Computed values

1. InGaY$_{2}$N$_{4}$ (R3m), +3.6% strain along [11-20], no Poisson relaxation: PBEsol (remark: without LO-TO splitting) top zone-centre optical mode 623 1/cm
2. HfRuIrSi$_{2}$ (I-4m2): LDA (remark: without LO-TO splitting) top zone-centre optical mode 580 1/cm
3. InGaS$_{2}$ (Pmn2$_{1}$): PBEsol (remark: doubtful: it relaxed to a cell whose proportions differ from the given one's by over 8%; without LO-TO splitting) top zone-centre optical mode 354 1/cm
4. monostrontium ruthenate (I4/mcm), ε$_{biax}$ = -0.5% in the (110) plane: r2SCAN (remark: without LO-TO splitting) top zone-centre optical mode 664 1/cm
5. RbBaBO$_{3}$ (C2/m): r2SCAN+D3(BJ) (remark: without LO-TO splitting) top zone-centre optical mode 1262 1/cm
6. cubic perovskite strontium ferrate(IV), +3% (110) biaxial strain, out-of-plane dimension fixed: PBEsol (remark: without LO-TO splitting) top zone-centre optical mode 493 1/cm; vs experiment: unstrained SrFeO3 (cubic perovskite, Pm-3m): highest zone-centre phonon 559 cm⁻¹ (300 K, far-infrared ellipsometry)
7. K2MgGeO4 (I-4): SevenNet-l3i5 (machine-learned potential) (remark: without LO-TO splitting) top zone-centre optical mode 743 1/cm
8. zirconium trisulphide (P2$_{1}$/m), -3% uniaxial strain parallel to [010]: r2SCAN+D3(BJ) (remark: without LO-TO splitting) top zone-centre optical mode 540 1/cm; vs experiment: unstrained ZrS3 (P21/m): highest zone-centre phonon 530 cm⁻¹ (298 K, Ag mode, Raman)
9. V$_{3}$Si$_{2}$ (P4/mbm): PET-MAD-S 1.6 (machine-learned potential) (remark: without LO-TO splitting) top zone-centre optical mode 522 1/cm
10. Ba2LaBiO6 (C2/m), -4.5% uniaxial strain along [010]: PBEsol (remark: without LO-TO splitting) top zone-centre optical mode 649 1/cm
11. AuNi$_{3}$ (Pm-3m), in the AuCu$_{3}$ lattice: r2SCAN (remark: without LO-TO splitting) top zone-centre optical mode 205 1/cm
12. Hf$_{3}$SnO$_{8}$ (I-42m), ε$_{biax}$ = +2.4% in the (001) plane: PBEsol (remark: without LO-TO splitting) top zone-centre optical mode 664 1/cm
13. Ga3AlP2As2 (P3m1), +2.4% uniaxial strain along [1-100]: r2SCAN (remark: without LO-TO splitting) top zone-centre optical mode 415 1/cm
14. D019 Fe$_{3}$Sn, shear strain of +5.4% between the [11-20] and [0001] directions: SevenNet-0 (machine-learned potential) (remark: without LO-TO splitting) top zone-centre optical mode 213 1/cm
15. NiCuTe (F-43m), P = 5 GPa: HSE06 (remark: without LO-TO splitting) top zone-centre optical mode 237 1/cm
16. RbKCd2Sb2 (P-3m1): r2SCAN (remark: without LO-TO splitting) top zone-centre optical mode 165 1/cm